First-principles data

## Cu2MgSiS2Te2 (Fmm2, #42)
MACE-MPA-0 (machine-learned potential) results
formation enthalpy: -0.46 eV/atom

## marcasite-type RuAs2 (Pnnm), +3% uniaxial strain along [001], other dimensions held
PBE0 results
remark: doubtful: the k-points may have missed a band edge, or a crossing of bands
calculated band gap: 1.77 eV
measured: unstrained RuAs2 (Pnnm): band gap 0.8 eV

## cubic boron arsenide (F-43m, #216), +3% [001] uniaxial strain, lateral dimensions fixed
HSE06 results
remark: without LO-TO splitting
highest Γ-point phonon frequency: 697 cm-1
measured: unstrained BAs (zinc blende, F-43m): highest zone-centre phonon 698 cm⁻¹ (single crystal, 294 K, Raman spectroscopy)

## Ag3Ga (Pm-3m, #221)
HSE06 results
remark: without LO-TO splitting
highest Γ-point phonon frequency: 155 cm-1

## Mg2Zn2SeTe3 (Cm)
r²SCAN results
min. optical phonon freq. at Γ (imag. as negative): 43.20 cm-1
direction-averaged optical dielectric constant: 6.043
direction-averaged n(0): 2.458

## ordered Ba2.5Ca1.5Cd (P1, #1)
optB88-vdW results
density of states within about 0.4 eV of the Fermi energy: 1.269 states/eV per atom

## ordered Ti0.5Zr0.5MoSi (I4mm, #107), constrained to the TiZrTa2Si2 lattice
r²SCAN results
nearest-neighbor distance averaged over all atoms: 2.712 Å
average distance from the Mo site to its 8 nearest neighbors: 2.694 Å

## CdSc2InN (P4/mmm, #123)
PBEsol results
theoretical density: 6.205 g/cm3
nearest-neighbor distance averaged over all atoms: 2.387 Å
length of lattice vector a: 4.345 Å
c lattice constant: 4.694 Å
average distance from the Cd site to its 2 nearest neighbors: 2.347 Å